{"compound": "ordered Sr0.5Ca0.5Se2", "space_group": "P2/c", "method": "PBEsol", "V/N [Å3/atom]": 27.5}
{"compound": "Zr2ZnAl3", "space_group": "R-3m", "method": "PET-MAD-S 1.6 (machine-learned potential)", "V/N [Å3/atom]": 17.1}
{"compound": "CuAu-ordered Al0.5Ga0.5N", "method": "r²SCAN", "V/N [Å3/atom]": 10.9}
{"compound": "ordered MgS0.2Se0.8", "space_group": "Immm", "system": "at p = 8 GPa", "method": "PBEsol", "V/N [Å3/atom]": 17.8}
{"compound": "Ce2N2Se", "space_group": "P-3m1", "system": "(0001)-plane biaxial strain: -1%", "method": "PBEsol", "V/N [Å3/atom]": 17.9}
{"compound": "aluminum nitride", "space_group": "P42/mnm", "system": "uniaxial [110] strain of +1.5%", "measured": "unstrained AlN (P63mc): volume 10.43 Å³/atom (diffraction)", "method": "PBEsol+D3(BJ)", "V/N [Å3/atom]": 10.9}
{"compound": "LiCl3", "space_group": "R-3m", "method": "LDA", "V/N [Å3/atom]": 20.6}
{"compound": "YScB4", "space_group": "P6/mmm", "method": "PET-OMat-S (machine-learned potential)", "V/N [Å3/atom]": 11.0}
{"compound": "ScTiP2", "space_group": "R-3m", "method": "TM", "V/N [Å3/atom]": 16.7}
{"compound": "Cd2HgBe2Te5", "space_group": "R3m", "method": "r²SCAN", "V/N [Å3/atom]": 30.1}
{"compound": "molybdenum triselenide", "space_group": "Pnma", "method": "LDA", "remark": "doubtful: it relaxed to a cell whose proportions differ from the given one's by over 8%", "V/N [Å3/atom]": 24.1}
{"compound": "Mg2Hg4SeS5", "space_group": "Cm", "method": "SOGGA", "V/N [Å3/atom]": 24.7}
{"compound": "ordered K0.5Na0.5CN", "space_group": "Pmc21", "method": "r²SCAN", "V/N [Å3/atom]": 31.7}
{"compound": "SrCaMgAsP", "space_group": "Cmc21", "method": "PET-OMat-S+D3(BJ) (machine-learned potential)", "V/N [Å3/atom]": 24.6}
{"compound": "rutile WO2", "space_group": "P42/mnm", "measured": "WO2 (P21/c): volume 11.09 Å³/atom (diffraction)", "method": "HISS", "V/N [Å3/atom]": 10.8}
{"compound": "FeMn4", "space_group": "I4/m", "system": "at p = 8 GPa", "method": "HISS", "V/N [Å3/atom]": 15.4}
{"compound": "ordered PtS0.5Se0.5", "space_group": "P-4m2", "system": "uniaxial [110] strain of -3%", "method": "PET-OMAD-S (machine-learned potential)", "V/N [Å3/atom]": 19.7}
{"compound": "SrCaMgPBi", "space_group": "Cmc21", "method": "HSE06", "V/N [Å3/atom]": 29.4}
{"compound": "CoPt2Al4", "space_group": "R-3m", "method": "HSE06", "V/N [Å3/atom]": 14.5}
{"compound": "Fe3N2", "space_group": "I4/mmm", "system": "uniaxial [100] strain of -0.75%", "method": "BEEF-vdW", "remark": "not the ground state", "V/N [Å3/atom]": 9.6}
{"compound": "Sc3BC3", "space_group": "P4/mmm", "method": "BLYP", "V/N [Å3/atom]": 12.8}
{"compound": "Cs2Na2SeTe", "space_group": "P4mm", "method": "r²SCAN", "V/N [Å3/atom]": 37.1}
{"compound": "TiC", "space_group": "P-6m2", "measured": "TiC (Fm-3m): volume 10.13 Å³/atom (diffraction)", "method": "HSE06", "V/N [Å3/atom]": 10.6}
{"compound": "SrO", "space_group": "P63/mmc", "measured": "SrO (Fm-3m): volume 17.19 Å³/atom (298 K, diffraction)", "method": "r²SCAN", "V/N [Å3/atom]": 16.9}
{"compound": "rhombohedral bismuth(III) telluride", "system": "at p = 3 GPa", "measured": "Bi2Te3 (R-3m) at ambient pressure: volume 33.87 Å³/atom (diffraction)", "method": "r²SCAN+D3(BJ)", "V/N [Å3/atom]": 32.4}
{"compound": "Ca3Ag2", "space_group": "Immm", "method": "r²SCAN", "V/N [Å3/atom]": 29.2}
{"compound": "CaSc2ZrO6", "space_group": "R3", "system": "at p = 2.5 GPa", "method": "PET-MAD-S 1.6 (machine-learned potential)", "V/N [Å3/atom]": 12.3}
{"compound": "rubidium tribromide", "space_group": "P-1", "method": "HSE06", "V/N [Å3/atom]": 45.3}
{"compound": "Cd2TaAlB8", "space_group": "P6/mmm", "method": "rev-vdW-DF2", "V/N [Å3/atom]": 10.5}
{"compound": "Ni2CuGa", "space_group": "P4/mmm", "method": "r²SCAN", "V/N [Å3/atom]": 11.3}
{"compound": "chalcopyrite zinc silicon nitride", "system": "at p = 15 GPa", "method": "r²SCAN", "V/N [Å3/atom]": 9.6}
{"compound": "Ti2NiB2", "space_group": "Cmmm", "method": "HSE06", "V/N [Å3/atom]": 10.4}